Calculated properties

| compound | space group | case | theory | remark | result | expt. |
|---|---|---|---|---|---|---|
| ErGa | #63 | - | r2SCAN meta-GGA | - | volume 23 A^3/atom | - |
| NaGaSe2 | Pna21 | (100) surface | r2SCAN+rVV10 | - | E_vac − E_VBM 5.6 eV | - |
| CuGa3P2S2 | Pmc21 | carriers: holes | HSE06 with spin-orbit coupling where it matters, averaged at 300 K, over all directions | - | average hole effective mass (HSE06) 0.92 m0 | - |
| Sn3Nb7O20 | #15 | - | r2SCAN meta-GGA | - | theoretical band gap 0.0 eV | - |
| Ca8Au3Si12 | #3 | - | r2SCAN meta-GGA | - | elastic shear modulus 41 GPa; tensile modulus 103 GPa | - |
| (001) Fe8Ga surface | #139 | - | r2SCAN meta-GGA | - | work function Φ 3.9 eV | - |
| K2Ag8MnAl5F28 | #3 | - | r2SCAN+rVV10 | - | volume 13 A^3/atom | - |
| PtTe2 | P-3m1 | - | r2SCAN+D4 | - | formation energy from the elements -0.4 eV atom⁻¹ | formation enthalpy = -81 kJ/mol, or -0.28 eV/atom (powder, 298.15 K, calorimetry) |
| (100) Na2MgB4C4 surface | #13 | - | band alignment in G0W0 (on r2SCAN's bands) | - | IP (G0W0) 3.93 eV; electron affinity χ of the lowest-energy surface from G_0W_0 1.90 eV | - |
| (102) CuIn17Sb6S36 surface | #6 | - | r2SCAN meta-GGA | may be polar | surface energy 0.2 J/m² | - |
| (102) NiIrGe2 surface | #4 | without spin polarization | r2SCAN+rVV10 | - | surface energy 1.0 J/m² | - |
| Mg2RuAl | #99 | - | r2SCAN meta-GGA | - | volumetric mass density 4.29 g cm⁻³; energy relative to competing phases 87 meV/atom; cohesive energy 3.60 eV atom⁻¹; N(EF) 0.32 per eV per atom | - |
| NaLi2BO3 | #11 | - | HSE06 hybrid DFT | - | theoretical band gap 6.3 eV | - |
| (210) Ba2PtH4 surface | #62 | - | r2SCAN+rVV10 | - | E_vac − E_VBM 2.8 eV | - |
| VRu3Ir2 | Cmcm | (021) surface | r2SCAN meta-GGA | - | surface energy 3.1 J/m² | - |
| TaNb2O6 | #113 | - | r2SCAN meta-GGA | - | volume 12 A^3/atom | - |
| TaAl2B4 | #166 | - | r2SCAN meta-GGA | - | volume 10 A^3/atom | - |
| InGaS2 | I4/mcm | - | r2SCAN meta-GGA | - | volumetric mass density 4.49 g cm⁻³; cohesive energy 3.49 eV atom⁻¹; N(EF) 0.028 per eV per atom | - |
| Sc4GeN3 | #194 | - | r2SCAN meta-GGA | - | γ (most stable face and termination) 1.44 J/m²; WF of the most easily formed facet in its most stable termination 2.81 eV | - |
| Mg2BiI | I-42d | - | r2SCAN+rVV10 | - | volume 37 A^3/atom | - |
| Co4Al3Si | #123 | - | r2SCAN meta-GGA | - | volume 11 A^3/atom | - |
| Si15O8N14 | Cmc21 | - | HSE06 hybrid DFT | - | theoretical band gap 1.4 eV | - |
| WO3 (tungstic oxide) | #62 | - | r2SCAN+rVV10 | no self-trapped carrier was found | energy gain on self-trapping of an excess electron 0.00 eV | - |
| EuSbO4 | #14 | - | HSE06 hybrid DFT | - | theoretical Eg^dir 3.58 eV | - |
| (110) ScPd surface | #221 | sites: 2 | RPA, on RPBE's structures | - | hydrogen adsorption energy in the random phase approximation -0.52 eV; RPA adsorption energy of CO -0.95 eV; RPA adsorption energy of H relative to that of CO 0.44 eV | - |
| Ba2NdFeO6 | Fm-3m | (110) surface | r2SCAN+U | 4f levels left out | E_vac − E_VBM 5.1 eV | - |
| (111) UCu5 surface | #216 | - | RPBE | - | RPBE adsorption energy of C 1.99 eV | - |
| Li4CaMg2Si2N6 | #12 | - | an estimate of Ce³⁺'s light (PBEsol ΔSCF and a learned potential's force constants, scaled to measurement) | - | estimated Eem (Ce³⁺, 5d→4f) 1.61 eV | - |
| MgCdBe2S4 | #4 | P on the S site (P_S) | the study of a defect in HSE06 (with r2SCAN's lattice and size correction) | - | donor ionisation energy EC − ED calculated with HSE06 2.84 eV; defect acceptor ionization energy EA − EV calculated with HSE06 1.35 eV; deepest defect level from the nearest band edge (HSE06) 1.35 eV | - |
| Cd4SeS3 | Pmn21 | (010) surface | r2SCAN+rVV10 | - | surface energy 0.5 J/m² | - |
| LiNiSn | #216 | - | r2SCAN meta-GGA | - | elastic shear modulus 20 GPa; tensile modulus 56 GPa | - |
| NiIn16Sn16O55 | #215 | - | HSE06 hybrid DFT | - | theoretical band gap 1.7 eV | - |